DFT results

dialuminum triselenide [No. 164] | LDA (remark: doubtful: the gap is so narrow that the bands may be inverted) | directional harmonic mean hole mass ⟨1/mh*⟩⁻¹: 0.356 m_e
CaPb2I6 [No. 156] | PBE+D3(BJ) | ρ_calc: 5.471 g/cm^3 | avg. NN distance rNN: 3.199 Å | lattice constant a: 4.507 Å | c-axis length: 20.97 Å | average distance from the Ca site to its 6 nearest neighbors: 3.134 Å
Sn2TiS6 [No. 164], +0.8% biaxial strain in the (0001) plane | PBE+D3(BJ) | ε⊥ (normal to the (0001) plane): -0.579 %
hexagonal rhenium diboride, +2% uniaxial strain along [1-100] | PET-OMat-S (machine-learned potential) (remark: without LO-TO splitting) | highest phonon wavenumber at q = 0 (without LO–TO splitting): 766 1/cm
Ni4ZrSrP4 [No. 12], at 3 GPa | SevenNet-l3i5 (machine-learned potential) | volume per atom: 13.9 A^3/atom
WNbO4 [No. 65] | AM05 | volume per atom: 11.3 A^3/atom
CuVBr2F [No. 10], at 10 GPa | HSE03 | magnetic moment per atom: 0.60 μB per atom
vacancy-ordered double perovskite Cs2TeCl6 [Fm-3m], -2% biaxial strain in the (001) plane | PBEsol | theoretical energy band gap: 2.50 eV [experiment: unstrained Cs2TeCl6 (Fm-3m): optical gap = 3.15 eV (powder, 300 K, UV-vis absorption)]